1. Nb4PbGaC2 in P-6m2: DFT (r2SCAN) R at 589 nm 50.36 %, refractive index at 589 nm 3.580, imaginary refractive index (589 nm) 2.805, refractive index at 193 nm 1.846, imaginary refractive index (193 nm) 2.627
2. BaAuBiSe₃ in P2₁/m, monoclinic: TM (remark: doubtful: it includes the strain energy of another functional's geometry) ΔEf -0.86 eV/atom
3. Ga₄NPAs₂ in Pmm2, orthorhombic: DFT (PBEsol) mean atomic volume 18.7 Å³/atom
4. Pb₃MgSnSe₅ in R3̄m, rhombohedral, R3̄m-type order, 0% pairs of dissimilar atoms: DFT (PBEsol) theoretical electronic band gap 0.00 eV
5. HgTa₂O₆ in P4₂/mnm, tetragonal: vdW-DF2 (remark: doubtful: it includes the strain energy of another functional's geometry) ΔEf -2.54 eV/atom
6. Na₂CdGeS₄ in Pmn2₁, orthorhombic: DFT (r2SCAN) mean atomic volume 25.2 Å³/atom
7. Bi₆GeTe₃Se₂ in C2/m, monoclinic: hybrid DFT (HSE06) ΔEf -0.03 eV/atom
8. Ti5In4Ga in P4/mmm: WC (remark: doubtful: it includes the strain energy of another functional's geometry) ΔEf -0.29 eV/atom
9. InSbTe₂ in C2/m, monoclinic, external pressure of 4 GPa: MS-PBEl mean atomic volume 28.8 Å³/atom
10. Pb₂Y₂ZnW₂O₁₂ in R3̄, rhombohedral, (0001) plane strained biaxially by -0.5%: DFT (r2SCAN) mean atomic volume 12.6 Å³/atom
11. Hf₃RuRh₂ in P4/mmm, tetragonal: hybrid DFT (HSE06) electronic density of states near the Fermi level (within about 0.2 eV) 0.449 states/eV per atom
12. WMo₂Co in R3̄m, rhombohedral: MVS electronic density of states near the Fermi level (within about 0.2 eV) 0.812 states/eV per atom, average Fermi velocity 4.709 10⁵ m/s, spin polarisation in the vicinity of the Fermi level -5.44 %, maximum atom-resolved spin moment 1.743 μ_B
13. TaNi₇ in P6̄m2, hexagonal: MACE-MPA-0 (machine-learned potential) (remark: without LO-TO splitting) highest-frequency Γ mode without LO–TO splitting 262 cm^-1
14. ordered Mg₀.₅Hg₀.₅Te in Pmn2₁, orthorhombic: DFT (PBEsol) mean atomic volume 33.9 Å³/atom
15. Zr₃HfSb₂As₂ in P6̄m2, hexagonal: hybrid DFT (HSE06) electronic density of states near the Fermi level (within about 0.4 eV) 0.242 states/eV per atom
16. SbO₂IF₈ in P2₁/c, monoclinic, external pressure of 8 GPa: HSE06+D3(BJ) mean atomic volume 11.2 Å³/atom [expt.: SbO2IF8 (P21/c) at ambient pressure: volume 14.60 Å³/atom (diffraction)]
17. HfTiMoS₆ in R3, rhombohedral: hybrid DFT (HSE06) electronic density of states near the Fermi level (within about 0.2 eV) 0.235 states/eV per atom, spin polarisation in the vicinity of the Fermi level 99.97 %, maximum atom-resolved spin moment 1.525 μ_B
18. Ag₂HgSnSSe₃ in Cm, monoclinic: DFT (PBEsol) mean atomic volume 26.5 Å³/atom
19. 21H-SiC, (0001) plane strained biaxially by +1.5%: DFT (r2SCAN) lowest optical phonon frequency at Γ (imaginary shown as negative) 46.05 cm^-1, mean high-frequency relative permittivity 6.671, isotropically averaged refractive index n(λ → ∞) 2.583, birefringence Δn (ne − no) 0.007 [expt.: unstrained SiC (3C, F-43m): electronic permittivity 6.52 (index squared extrapolated to zero photon energy, refractive index extrapolation); unstrained SiC (P63mc): refractive index 2.68 (single crystal, single value for birefringent crystal); unstrained SiC (phase not stated): size of the birefringence 0.043 (single crystal, at 589 nm)]
20. K₃AuS₂ in R32, rhombohedral: hybrid DFT (HSE06) mean atomic volume 40.3 Å³/atom
21. Al4SiO8 in C2/m: DFT (r2SCAN) theoretical direct band gap 5.594 eV [expt.: Al4SiO8 (mullite, Pbam): band gap 7.7 eV (single crystal, 2:1-mullite)]
22. Ta₅CoSi₂ in P4̄m2, tetragonal, keeping the V₅CoSi₂ lattice: PET-OMat-S (machine-learned potential) G_VRH 191.7 GPa, Young's modulus E in the Hill approximation 511.6 GPa, elastic constant C11 925.7 GPa, elastic constant C12 356.7 GPa, elastic constant C13 303.2 GPa, elastic constant C33 870.1 GPa
23. PbO in P6₃mc, hexagonal: optB88-vdW energy difference ΔE with respect to the P4/nmm phase 118.9 meV atom⁻¹
24. FeCl2F6 in R-3: OFR2 spin polarisation in the vicinity of the Fermi level 98.95 %, maximum atom-resolved spin moment 2.262 μ_B